beta-indium monoselenide was studied in PBE+D3(BJ), where its average volume per atom equals 29.2 Å3/atom.

Within PET-OMAD-S (machine-learned potential), MgCdIn4S8 in F-43m is found to have an average volume per atom of 22.5 Å3/atom.

Hf3O8 in Cmmm was studied in DFT-PBE, where its average volume per atom equals 14.0 Å3/atom.

In5GaSb5As in Cm was studied in AM05, where its average volume per atom equals 33.2 Å3/atom.

niobium nitride (NbN) in Fm-3m was studied in SevenNet-0 (machine-learned potential), where its average volume per atom equals 11.0 Å3/atom. In experiments on it, the volume is 10.47 Å³/atom (diffraction).

BeZnGe2As2P2 in C2 was studied in DFT-PBEsol, where its average volume per atom equals 19.8 Å3/atom.

sodium nitrite (NaNO2) in Imm2 was studied in SevenNet-0 (machine-learned potential), where its average volume per atom equals 13.8 Å3/atom. Experimentally, it has a volume of 13.83 Å³/atom (diffraction).

Within PET-OMAD-S+D3(BJ) (machine-learned potential), InGa3As4 in P3m1 is found to have an average volume per atom of 23.3 Å3/atom.

Within TPSS, Al2In2Sb3N in Cmm2 is found to have an average volume per atom of 26.0 Å3/atom.

Within PET-OMAD-S (machine-learned potential), In4Ga2Al2Sb3As5 in Cm is found to have an average volume per atom of 27.7 Å3/atom.

Within rev-vdW-DF2, SiPBr in C2 is found to have an average volume per atom of 26.6 Å3/atom.

VMoN2 in P-3m1 was studied in DFT-r2SCAN, where its average volume per atom equals 9.3 Å3/atom.

Within DFT-PBE, Cs2InBiBrCl5 in I4mm is found to have an average volume per atom of 39.1 Å3/atom.

Within DFT-PBEsol, Au3AsS3 in R3c is found to have an average volume per atom of 20.6 Å3/atom.

Al2SbBi in I-42d was studied in PET-OMat-S+D3(BJ) (machine-learned potential), where its average volume per atom equals 30.6 Å3/atom.

Cd8SeSTe6 in Cm was studied in Stillinger-Weber (force field), where its average volume per atom equals 31.9 Å3/atom.